First-principles data

Q: What does DFT-LDA give for W4SeS7 (space group R3m) (-1% biaxial strain in the (0001) plane)?
A: The average volume per atom is 17.3 Å³ per atom.

Q: What does HSE06@PBE give for CdZnSSe (space group P3m1)?
A: The calculated minimum direct band gap is 1.656 eV.
In experiments on Cd0.5Zn0.5S0.5Se0.5 (wurtzite, P63mc), the band gap is 2.45 eV (film, 300 K, optical transmission).

Task: estimate the EAM (force field) result for tetragonal Pt2Fe (space group I4/mmm) (fixed FeNi2 cell) (remark: without LO-TO splitting).
Answer: highest phonon wavenumber at q = 0 (without LO–TO splitting) 337 cm⁻¹

Q: What does DFT (PBEsol) give for wurtzite GaP (uniaxial strain ∥ [0001]: -2.4%)?
A: The average volume per atom is 19.7 Å³ per atom.
When unstrained GaP (F-43m) is measured, the volume is 20.24 Å³/atom (diffraction).

Task: estimate the r2SCAN meta-GGA result for cubic FePb2H6 (space group Fm-3m).
Answer: calculated band gap 1.27 eV

Q: What does DFT (PBEsol) give for fcc Rh?
A: The K0 is 297 GPa.
Experiment gives it a bulk modulus of 270.4 GPa (measurement temperature between 1 and 300 K).

Q: What does r2SCAN meta-GGA give for orthorhombic SnTaHfO6 (space group Imm2)?
A: The electronic DOS in a window of about ±0.2 eV centered on the Fermi energy is 0.114 states/eV per atom.

Q: What does DFT (PBEsol) give for C15 Al2Y?
A: The Poisson's ratio (Voigt–Reuss–Hill average) is 0.199, the aggregate compressional wave velocity VP is 6.513 km s⁻¹, the isotropic aggregate VS is 3.994 km s⁻¹ and the elastic Debye temperature θD is 484.9 K.
Measurements on Al2Y (Fd-3m) find a Debye temperature of 473 K (MgCu2 type, calorimetric, specific heat).

Task: estimate the PET-MAD-S 1.6 (machine-learned potential) result for monoclinic Sn7S2Se5 (space group C2/m) (remark: without LO-TO splitting).
Answer: highest phonon wavenumber at q = 0 (without LO–TO splitting) 183 cm⁻¹

Q: What does DFT (PBE) give for trigonal YScO3 (space group P3m1)?
A: The calculated minimum direct band gap is 3.936 eV.

Q: What does DFT (PBE) give for tetragonal Al2GaInSb4 (space group P-42m)?
A: The C33 is 68.44 GPa and the C44 is 32.89 GPa.

Q: What does HSE06@PBE give for Zn2SSe (space group R3m) (at 3 GPa)?
A: The calculated band gap is 2.54 eV.

Task: estimate the DFT (PBEsol) result for W2MoSi6 (space group C222).
Answer: frequency of the lowest Γ-point optical mode (negative values denote imaginary frequencies) 155.8 cm⁻¹

Q: What does DFT (PBEsol) give for NaLiGa2Se4 (space group C2221) (on the lattice of NaLiAl2Se4)?
A: The nearest-neighbor distance averaged over all atoms is 2.456 Å and the ⟨d⟩ from the Ga site to its 4 NNs is 2.406 Å.

Task: estimate the PBE+D3(BJ) result for hexagonal TaSe2 (space group P63/mmc).
Answer: electronic DOS in a window of about ±0.2 eV centered on the Fermi energy 0.774 states/eV per atom

Task: estimate the DFT-LDA result for tetragonal Tl2FBr (space group P4/mmm).
Answer: formation energy per atom -1.25 eV per atom